DFT results

At the r²SCAN+D3(BJ)-ATM level, Lu4N2O3 (space group No. 12) shows a mean electronic relative permittivity of 5.048 and a long-wavelength refractive index (mean over directions) of 2.247.
At the DFT (PBEsol) level, Ba2ScFeO6 (space group No. 225) (remark: not the ground state) shows a magnetic moment of 0.3 μB per atom.
According to rVV10, hydrogen bromide phase III (0.5 GPa) has a volume of 20 Å³ per atom. When HBr (Cmc21) at ambient pressure is measured, the volume is 23.36 Å³/atom (diffraction).
At the DFT (PBEsol) level, Cs4TlBr5 (space group No. 79) shows a calculated band gap of 3.8 eV.
At the PBE0 level, Sr2AlNbO6 (space group Fm-3m) shows a calculated band gap of 5.2 eV.
At the HSE06 hybrid DFT level, ZnSnO3 (zinc metastannate) (space group No. 38) shows a lowest optical phonon at the zone centre (negative if imaginary) of 48.10 cm⁻¹.
According to SG4, Sc3Pd2Cu (space group No. 123) has a density of states within about 0.2 eV of the Fermi level of 0.676 states/eV per atom.
According to r2SCAN meta-GGA, GaAl2BN4 (space group No. 82) (-1% (001) biaxial strain) has an energy relative to the unstrained cell of 2.321 meV/atom and a mean in-plane stress, positive in tension of -3.786 GPa.
According to DFT (PBEsol), Rb2MgI3Cl (space group No. 71) (remark: doubtful) has a hole mass (harmonic mean over directions) of 1.716 m_e.
At the r2SCAN meta-GGA level, Li3H3I2ClBr3 (space group No. 8) shows a static dielectric constant of 5.
According to HSE06 hybrid DFT, Lu2TeS (space group No. 166) has a formation energy of -1.7 eV per atom.
At the DFT-LDA level, ScMnNiPt (space group No. 216) shows a formation energy of -0.4 eV per atom.
At the GW (G₀W₀@PBEsol) level, Sn2Pb2S2TeSe (space group No. 6) ([100] axis strained uniaxially by +2.4%) shows a calculated band gap of 0.9 eV.
According to HSE06 hybrid DFT, GaBP2 (space group No. 115) ([001] axis strained uniaxially by +0.5%) has a calculated smallest direct gap of 1.531 eV.
According to DFT (PBEsol), Na2BiInTe4 (space group P2/m) has a lowest optical phonon at the zone centre (negative if imaginary) of 31.62 cm⁻¹.
At the DFT (PBEsol) level, Co2NiAl3 (space group No. 123) shows a volume of 11 Å³ per atom.
At the PET-OMat-S (machine-learned potential) level, RhPt2Sn (space group No. 123) (ε = +2.4% along [110], all other strain components zero) shows an energy relative to the unstrained cell of 8.722 meV/atom and a uniaxial stress, positive in tension of 6.601 GPa.
At the r2SCAN meta-GGA level, Al5NP3Sb (space group No. 8) shows a volume of 19 Å³ per atom.
At the N12-SX level, filled beta-cristobalite-type CsTaN2 (space group No. 227) shows a volume of 22 Å³ per atom.
According to DFT (PBEsol), In2Ga3N2As3 (space group Imm2) has an elastic Debye temperature of 290.3 K.
According to r2SCAN meta-GGA, 2H-CuAlO2 (space group P63/mmc) (+1.6% biaxial strain in the (10-10) plane) has a volume of 10 Å³ per atom. As measured, unstrained CuAlO2 (P63/mmc) has a volume of 9.99 Å³/atom (diffraction).
At the DFT-LDA level, ScSbSe3 (space group No. 11) shows an electron effective mass of 0.75 electron masses.
According to r²SCAN+D4, Hg2Be3S4Se (space group R3m) has a formation energy of -0.7 eV per atom.
At the DFT-LDA level, NiAs-type SnCu (space group P63/mmc) (-1% biaxial strain in the (0001) plane) shows a density of states within about 0.2 eV of the Fermi level of 0.332 states/eV per atom and a mean Fermi velocity of 11.55 10⁵ m/s.